First-principles data

According to HSE06, LaPd₃Si [P4mm] has a N(E) within ~0.2 eV of E_F of 0.405 states/eV per atom.
At the LDA level, ZrCu₂Ga [Fm3̄m] (-2.25% axial strain in the [111] direction) shows an average volume per atom of 14.0 Å³/atom.
At the mBEEF level, InAl₄PAs₄ [R3m] (+2% isotropic strain within the (0001) plane) shows a theoretical bandgap of 1.54 eV.
At the r²SCAN+D3(BJ)-ATM+SOC level, GaSbO3 [R3m] (at 1.5 GPa) shows a theoretical bandgap of 3.53 eV.
At the SevenNet-0 (machine-learned potential) level, LuSnSbO₆ [P312] shows an average volume per atom of 13.0 Å³/atom.
According to r²SCAN+rVV10, Ni₂CuAl [Pmmm] has a N(E) within ~0.2 eV of E_F of 0.339 states/eV per atom, an average Fermi velocity of 5.589 10⁵ m/s, a direction-averaged Drude plasma frequency of 5.456 eV, a (ρλ)_avg over directions of 10.85 10⁻¹⁶ Ω m² and an energy per atom referenced to the P4/mmm structure of 38.09 meV/atom.
According to PBEsol, Li₂MgZnN₂ [R3m] has a formation energy per atom of -0.54 eV/atom.
According to HSE06, CaS₂ [C2/c] has an elastic Debye temperature θ_D of 365.3 K.
According to r2SCAN, tetragonal Mn₃Ga (-2% axial strain in the [001] direction) has a magnetic moment of 0.50 Bohr magnetons per atom. As measured, unstrained Mn3Ga (D022, I4/mmm) has a saturation moment per atom of 0.26 μB.
According to PET-OMat-S (machine-learned potential), MgZrCo [Cmcm] has an incompressibility of 70 GPa.
At the PBEsol level, NbTaCr [Imma] shows an average volume per atom of 16.0 Å³/atom.
According to PET-OMAD-S (machine-learned potential), zinc-blende CdS [F-43m] (+1.5% uniaxial strain along [111]) has an average volume per atom of 24.9 Å³/atom. Experiment gives unstrained CdS (F-43m) a volume of 24.81 Å³/atom (diffraction).